Within vdW-DF-cx, IrLiF6 [R-3, No. 148] is found to have a net magnetic moment μ of 0.2 μB/atom. NbRuBa2O6 [P4/mmm, No. 123] was studied in DFT (PBEsol), where its net magnetic moment μ equals 0.1 μB/atom. Within DFT (PBEsol), YFeO3 [P63/mmc] (remark: not the ground state) is found to have a net magnetic moment μ of 0.8 μB/atom. NiFe2 [P-3m1, No. 164] (biaxially strained by -3.6% in the (0001) plane, cell otherwise fixed) was studied in DFT-LDA, where its net magnetic moment μ equals 1.9 μB/atom. half-Heusler BiNiTm was studied in DFT (PBEsol), where its net magnetic moment μ equals 0.6 μB/atom. TiReS2Se2 [P3m1] was studied in PBE+D3(BJ), where its net magnetic moment μ equals 0.1 μB/atom. VCaSrO4 [I4mm, No. 107] was studied in BLYP, where its net magnetic moment μ equals 0.1 μB/atom. Within rev-vdW-DF2, ordered MnPS1.5Se1.5 [Cm, No. 8] ((001) plane strained biaxially by -1.5%) is found to have a net magnetic moment μ of 0.0 μB/atom. VSTe [P3m1, No. 156] was studied in DFT-LDA, where its net magnetic moment μ equals 0.3 μB/atom. Within LDA (VWN), L10 FeNi [P4/mmm] (-1% biaxial strain in the (001) plane) is found to have a net magnetic moment μ of 1.5 μB/atom. In the lab, unstrained Fe0.5Ni0.5 (alloy, Fm-3m) shows a saturation moment per atom of 1.69 μB (experimental value quoted from Swartzendruber et al.). Within WC, FePt2Ni9 [P4/mmm] is found to have a net magnetic moment μ of 0.8 μB/atom. Within r2SCAN meta-GGA, Co2Fe3V3 [P-4m2, No. 115] (remark: doubtful) is found to have a net magnetic moment μ of 1.1 μB/atom. Co3BiZn2O8 [R-3m, No. 166] was studied in r2SCAN meta-GGA, where its net magnetic moment μ equals 0.0 μB/atom. MnSe2 [Fd-3m, No. 227] (lattice parameters set to MnS2 values) was studied in r2SCAN meta-GGA, where its net magnetic moment μ equals 1.0 μB/atom. Experiment gives MnSe2 (P-3m1) a saturation moment per atom of 1.3 μB (monolayer, film, approximate, MBE-grown on GaSe-seeded GaAs). Sn4NiK3 [Pmmn, No. 59] was studied in DFT (PBE), where its net magnetic moment μ equals 0.0 μB/atom. YFeNi4Se8 [F-43m] was studied in DFT (PBE), where its net magnetic moment μ equals 0.1 μB/atom. Within PBE+U, VSnNaO4 [Pmc2_1, No. 26] is found to have a net magnetic moment μ of 0.0 μB/atom. fcc Fe [Fm-3m] was studied in DFT (PBE) (remark: not the ground state), where its net magnetic moment μ equals 1.1 μB/atom. In experiments on Fe (fcc, Fm-3m), the saturation moment per atom is 2.5 μB (film, metastable fcc, epitaxial, high-spin, lattice constant 3.65 A). Within DFT (PBEsol), ZrNbCrN3 [Imm2] (-0.75% biaxial strain in the (001) plane) is found to have a net magnetic moment μ of 0.3 μB/atom. TiNiNa2O4 [P2/m, No. 10] was studied in DFT (PBE), where its net magnetic moment μ equals 0.2 μB/atom. Within r2SCAN meta-GGA, NiCoRb3O4 [Cmcm, No. 63] is found to have a net magnetic moment μ of 0.2 μB/atom. Cr3Ga3Al6Si [P63/mmc] was studied in DFT (PBE), where its net magnetic moment μ equals 0.0 μB/atom. VLuO3 [Pm-3m, No. 221] (lattice parameters set to PrVO3 values) was studied in SCAN (remark: doubtful), where its net magnetic moment μ equals 0.4 μB/atom. Within DFT (PBE), Ni2Fe2Nb9Si [I4/mcm, No. 140] is found to have a net magnetic moment μ of 0.2 μB/atom. Within WC, ReMoS2Se2 [P3m1, No. 156] is found to have a net magnetic moment μ of 0.0 μB/atom. MoCo2Ge3 [Pmc2_1, No. 26] was studied in DFT (PBE), where its net magnetic moment μ equals 0.2 μB/atom. Ni5CoMn2 [Pmmm, No. 47] was studied in DFT (PBEsol), where its net magnetic moment μ equals 1.1 μB/atom. Co2FeMn [P2/m, No. 10] was studied in r2SCAN meta-GGA, where its net magnetic moment μ equals 2.4 μB/atom. Within DFT-LDA, Co4Li3O4F3 [I4/mmm, No. 139] ((001) plane strained biaxially by +2%) is found to have a net magnetic moment μ of 0.9 μB/atom. CuZn4MgO6 [P3m1, No. 156] was studied in RPBE, where its net magnetic moment μ equals 0.0 μB/atom. Within DFT (PBEsol), Ni3Pd3FeMn [Amm2, No. 38] (uniaxially strained by +1.5% along [010]) is found to have a net magnetic moment μ of 1.2 μB/atom. Within PBE+U, RbFeCrF6 [Imma] is found to have a net magnetic moment μ of 0.0 μB/atom.